HSEsol predicts that LaHf [Pm-3m] has an elastic constant C11 of 43.92 GPa, an elastic constant C12 of 66.41 GPa and an elastic constant C44 of 46.75 GPa.

DFT-HSE06 predicts that CsCaSbCl6 [P312] (+0.5% biaxial strain in the (0001) plane) has an onset energy of strong light absorption (abs. coeff. 10/μm) of 4.487 eV, a reflectivity at 589 nm of 7.658 %, a n(589 nm) of 1.765, a k (589 nm) of 0.000, a n(193 nm) of 2.384 and a k (193 nm) of 0.576.

DFT-HSE06 gives LaRuGe [P4/nmm] a calculated energy gap of 0.0 eV.

DFT (LDA) gives In3Se2S [P3m1] a formation energy per atom of -0.5 eV atom⁻¹.

PBEsol+SOC gives Co5CuAl4 [P4/mmm] (at 10 GPa) an electronic DOS in a window of about ±0.2 eV centered on the Fermi energy of 0.716 states/eV per atom and a maximum spin magnetic moment on a single atom of 0.032 μB.

Stillinger-Weber (force field) gives Cd3ZnSe3Te [Pmm2] a G_VRH of 28.48 GPa, a Young's modulus (Voigt–Reuss–Hill average) of 72.75 GPa, a Poisson's ratio (Voigt–Reuss–Hill average) of 0.277, an aggregate compressional wave velocity VP of 4.019 km/s, a polycrystalline transverse sound velocity of 2.232 km/s and a Debye temperature from elastic constants of 244.2 K.

HSE12 predicts that 3R-MoSe2 (+2% uniaxial strain along [0001], other dimensions held) has a calculated energy gap of 1.8 eV. In the lab, MoSe2 (R3m) shows an optical gap of 1.54 eV (nanostructure, 1 layer, photoluminescence).

DFT-PBEsol gives BaCu2Ga5 [Immm] a formation energy per atom of -0.3 eV atom⁻¹.